How well do first-principles methods describe hexagonal VSi2?

### Band gap
| source | value | notes |
|---|---|---|
| LDA | 0.00 eV | calculated |
| PBEsol | 0.00 eV | calculated |
| PW91 | 0.00 eV | calculated |
| SCAN+rVV10 | 0.00 eV | calculated |
| BLYP | 0.00 eV | calculated |
| optB86b-vdW | 0.00 eV | calculated |
| TPSS | 0.00 eV | calculated |
| r2SCAN | 0.00 eV | calculated |
| r²SCAN+SOC | 0.00 eV | calculated |
| PBEsol+DMFT | 0.00 eV | calculated |
| vdW-DF-cx | 0.00 eV | calculated |
| r²SCAN+rVV10 | 0.00 eV | calculated |
| HSE06 | 0.00 eV | calculated |
| PBE | 0.00 eV | calculated |
| lab | 0 eV | a metal, no gap |

### Transverse speed of sound
| source | value | notes |
|---|---|---|
| revTPSS | 5.79 km/s | calculated |
| PBE+D3 | 5.8 km/s | calculated |
| revPBE | 5.61 km/s | calculated |
| AM05 | 5.75 km/s | calculated |
| vdW-DF-cx | 5.68 km/s | calculated |
| r2SCAN | 5.854 km/s | calculated |
| BEEF-vdW | 5.69 km/s | calculated |
| r²SCAN+rVV10 | 5.88 km/s | calculated |
| optB88-vdW | 5.53 km/s | calculated |
| SCAN | 5.79 km/s | calculated |
| PBE | 5.64 km/s | calculated |
| revPBE+D3 | 5.91 km/s | calculated |
| LDA | 5.75 km/s | calculated |
| PBEsol | 5.753 km/s | calculated |
| lab | 5.54 km/s | by ultrasonic measurement |